First-principles data

* ordered Ga$_2$Se$_{1.5}$Te$_{1.5}$, two-dimensional (2D) nanosheet, in the unit cell of Sb$_4$Se$_3$Te$_3$: HSE06 (remark: doubtful: a control may not isolate what it is meant to, or may not be quite as described) theoretical band-gap energy 0.8 eV
* trigonal ordered In$_{0.5}$Ga$_{0.5}$As [P3m1], ε$_{biax}$ = +1.6% in the (0001) plane, all other strains zero: PBE0 theoretical band-gap energy 0.5 eV; vs experimental value: In0.5Ga0.5As (alloy): band gap = 0.8 eV (polycrystal, 100 K, direct, n = 5e16 to 2.5e18 cm-3, photoconductivity)
* tetragonal PdPtCo$_6$ [P4/mmm]: PBEsol theoretical band-gap energy 0.0 eV
* hexagonal gallium monosulfide (GaS) [P$\bar{6}$m2]: HSE06@PBE theoretical band-gap energy 2.2 eV; vs experimental value: GaS (phase not stated): band gap = 2.5 eV (indirect, bulk)
* Tl2InGaSe4 [I-42m], +4.5% uniaxial strain along [001], other dimensions held: HSE06@PBE theoretical band-gap energy 1.4 eV
* monoclinic Re$_2$W$_2$S$_3$Te$_5$ [Pm]: rev-vdW-DF2 theoretical band-gap energy 0.0 eV
* beta-trilithium nitride, +2.25% (10$\bar{1}$0) biaxial strain: GW (G0W0 from PBE) theoretical band-gap energy 2.2 eV; vs experimental value: unstrained Li3N (P6/mmm): band gap = 2.2 eV (300 K)
* rhombohedral ordered Ge$_{1.5}$Si$_{1.5}$N$_4$ [R3], -2.4% (10$\bar{1}$0) biaxial strain: PBE0@PBE theoretical band-gap energy 5.5 eV
* orthorhombic ordered Cd$_{0.8}$Hg$_{0.2}$Te [Imm2]: PBE0@PBE theoretical band-gap energy 1.5 eV; vs experimental value: Cd0.8Hg0.2Te (alloy, F-43m): band gap = 1.05 eV (300 K, optical transmission)
* tetragonal Al$_2$BiLaO$_6$ [P4/nbm]: r2SCAN0 theoretical band-gap energy 5.2 eV
* RhCo [P-6m2]: r2SCAN theoretical band-gap energy 0.0 eV
* monoclinic AlGa$_2$InO$_6$ [Cm]: r2SCAN theoretical band-gap energy 3.0 eV